chalcopyrite CuGaS₂ / HSEsol / static dielectric constant: 8.7 [expt.: static permittivity 7.6]
Mn2Sb2O7 in Fd-3m / r2SCAN / density: 5.89 g/cm³ / energy above competing phases: 87 meV/atom / cohesive energy: 4.51 eV/atom
Mg3PtAl3Ge2 in P-62m / PBEsol / magnetic moment: 0.00 μB/atom
orthorhombic Sc₃HfN₄ in Cmmm / r2SCAN / volume: 11.4 Å³/atom
KTmS2 in R-3m / HSE06 (remark: 4f levels left out) / calculated band gap: 3.28 eV
orthorhombic Ni₃Cu₅ in Cmmm / r2SCAN / density: 9.32 g/cm³ / energy above competing phases: 53 meV/atom / cohesive energy: 4.13 eV/atom / states at Fermi level: 0.62 per eV per atom
tetragonal ScHf₄TaGe₄ in P4/m / r²SCAN, with independent particles / film's extinction coefficient k at 193 nm: 2.43 / film's refractive index n at 193 nm: 2.15 / thickness for an optical density of 3 at 193 nm: 43 nm
rhombohedral Ni₃Hg₂S₂ in R3̄m / r2SCAN / magnetic moment: 0.00 μB/atom
monoclinic Ca(BrO₃)₂·H₂O in P2₁/c / r2SCAN / volume: 12.9 Å³/atom
monoclinic K₂Zn₃O₄ in C2/c / r2SCAN / density: 4.31 g/cm³ / energy above competing phases: -17 meV/atom / cohesive energy: 3.53 eV/atom
orthorhombic ordered CdTe₀.₂₅Se₀.₇₅ in Pmm2 / an optimally tuned hybrid with spin-orbit coupling / calculated band gap: 1.57 eV
tetragonal Ga₄SnAs₂Se(211) slab in I4̄2m / r²SCAN+rVV10 / surface energy: 0.75 J/m2
HfMo2O8 in P-3m1 / r²SCAN+rVV10 / density-of-states mass of the electrons: 2.46 mₑ / density-of-states mass of the holes: 12.18 mₑ / electrons' least distance to the next band, among the states near their edge: 0.00 eV / electron mass in the lightest direction: 0.74 mₑ / electron mass in the heaviest direction: 10.41 mₑ / distance from the electrons' edge to the other spin's: 0.00 eV
Zr3WN6 in Cmc21, temperature: 300, mass of: Zr, mass: 178.5 / Boltzmann equation in r²SCAN, with Zr's mass set to 178.5 / share of the lattice thermal conductivity that is tunnelling between modes at 300 K by the Boltzmann equation in r2SCAN, with one element's mass changed: 6.00 % / share of the heat-carrying phonons' scattering that is by four-phonon collisions at 300 K by the Boltzmann equation in r2SCAN, with one element's mass changed: 4.0 % / free path beyond which half of the heat is carried at 300 K by the Boltzmann equation in r2SCAN, with one element's mass changed: 46.1 nm / lattice thermal conductivity along a at 300 K by the Boltzmann equation in r2SCAN, with one element's mass changed: 6.72 W/(m K) / lattice thermal conductivity along b at 300 K by the Boltzmann equation in r2SCAN, with one element's mass changed: 4.42 W/(m K) / lattice thermal conductivity along c at 300 K by the Boltzmann equation in r2SCAN, with one element's mass changed: 7.43 W/(m K)
monoclinic Sr₂InGe in P2₁/m / r²SCAN+rVV10 / volume: 32.1 Å³/atom
orthorhombic LiSr₃Tl in Cmcm / r2SCAN / formation energy: -0.24 eV/atom
monoclinic Ag₂HgSiTe₂Se₂ in C2 / HSE06 / formation energy: -0.28 eV/atom
tetragonal Zr₂Be₂Hg in P4/mbm / Ziman's formula (on r²SCAN's electron-phonon coupling, with PBEsol's spin-orbit correction) / rise of the phonon-limited resistivity with temperature at 300 K in r2SCAN, with any correction for spin-orbit coupling: 0.404 % per K
orthorhombic Ti₂TaSn in Cmcm / Eliashberg theory (on r²SCAN's linear response, with PBEsol's spin-orbit correction) / coherence length without defects in r2SCAN, with any correction for spin-orbit coupling: 202 nm / product of λ and the phonons' mean square energy: 236 meV² / logarithmic mean energy of the phonons that couple in r2SCAN, with any correction for spin-orbit coupling: 18.4 meV
KPt2Se3 in R-3m / r²SCAN+rVV10 / volume: 24.9 Å³/atom
ZnAlPS in R3m / HSEsol, of the electrons alone, at long wavelengths / birefringence: 0.004 / refractive index: 2.497
beta-NiAl(110) slab, without spin polarization / r2SCAN / work function: 4.84 eV [expt.: work function 4.81 eV (CsCl structure (B2), (110) face, photoemission low-energy cutoff)]
monoclinic HfNb₃C₄ in C2/m / phonons alone in PBEsol, at 300 K / mean free path of electrons at 300 K: 4.6 nm
pyrochlore La₂Hf₂O₇ / HSEsol / formation energy: -3.77 eV/atom